Calculated properties

ZnHg3Cd2S6 (Cm), at 8 GPa by Stillinger-Weber (force field) -> volume 21.8 Å^3/atom
Ti2W10Al3Cu (Fmm2), +4.5% biaxial strain in the (001) plane by HSE06 -> volume 16.2 Å^3/atom
Sn3ZrS6Te2 (P3m1) by rev-vdW-DF2 -> formation energy -0.63 eV/atom
MgTa2S4 (Imm2), at 16 GPa by SevenNet-0 (machine-learned potential) -> volume 16.4 Å^3/atom
ZnSnS2 (Pmmm) by PET-OMat-S (machine-learned potential) -> formation energy -0.41 eV/atom
CdB2O4 (Cccm) by MACE-MPA-0 (machine-learned potential) -> formation energy -2.08 eV/atom
CuNb2 (P63/mmc) by r2SCAN -> mass per unit volume 8.647 g/cm³, mean distance to the closest neighbouring atom 2.642 Å, cell length a 4.504 Å, unit-cell parameter c 5.451 Å, average distance from the Nb site to the atoms in its nearest-neighbour shell 2.965 Å
ZrHf3S8 (R-3m), +3.6% [1-100] uniaxial strain by optB88-vdW -> calculated direct gap E_g,dir 0.991 eV
SnCd2Se3S (Cm), ε = +3.6% along [001], all other strain components zero by PBEsol -> calculated direct gap E_g,dir 1.043 eV
KInBr3 (R3) by HSE06 -> calculated direct gap E_g,dir 2.780 eV, reciprocal of the direction-averaged inverse hole effective mass 1.016 m0
Rh4AuIn3 (P4/mmm) by PBEsol -> volume 16.0 Å^3/atom
Co2LiSi (Fm-3m) by r2SCAN -> volume 9.9 Å^3/atom
Ir5Ti (F-43m) by r2SCAN -> calculated energy gap 0.00 eV
1T-MnTe2 (P-3m1) by LDA+SOC -> density of states N(E) averaged over approximately E_F ± 0.2 eV 0.840 states/eV per atom, max. atomic spin moment m_s 2.782 Bohr magnetons, max. abs. orbital moment on a single atom 0.070 Bohr magnetons [measured: MnTe2 (cubic, Pa-3): ordered moment = 5 μB (for Mn, 4.2 K)]
Zn4PtSr (P-6m2) by TM -> formation energy -0.34 eV/atom
Ga2AlAs2Sb (P3m1) by HSE06 -> volume 24.9 Å^3/atom
Hf2S (P63/mmc) by HSE06 -> density of states N(E) averaged over approximately E_F ± 0.2 eV 0.319 states/eV per atom
Nb4Ga2GeC (P-3m1) by SevenNet-l3i5 (machine-learned potential) (remark: doubtful: it relaxed to a cell whose proportions differ from the given one's by over 8%) -> G_H 49.98 GPa, E_VRH 135.7 GPa, C11 210.2 GPa, C12 129.4 GPa, C13 136.2 GPa, C33 205.1 GPa
C12H10Cl2HgN2O4 (P-1), at 1 GPa by r2SCAN+D3(BJ) -> volume 10.4 Å^3/atom [measured: C12H10Cl2HgN2O4 (P-1) at ambient pressure: volume = 11.63 Å³/atom (298 K, diffraction)]
MgAgInTe3 (Cm) by PBEsol -> formation energy -0.40 eV/atom
Cu8PtFe2 (C2/m) by PBEsol -> volume 11.8 Å^3/atom
AlHgZr2 (I4/mmm) by r2SCAN -> mass per unit volume 8.442 g/cm³, mean distance to the closest neighbouring atom 3.043 Å, cell length a 4.358 Å, unit-cell parameter c 8.495 Å, minimum distance from Hg to any other atom 3.043 Å
Al6NP4As (P3m1), at 8 GPa by optB86b-vdW -> median optical transition energy 5.023 eV
Mo2Ga2C (P63/mmc), +0.8% uniaxial strain along [0001] by optPBE-vdW -> density of states N(E) averaged over approximately E_F ± 0.2 eV 0.433 states/eV per atom, strain energy E_s 0.834 meV/atom, σ (uniaxial, tension positive) 2.027 GPa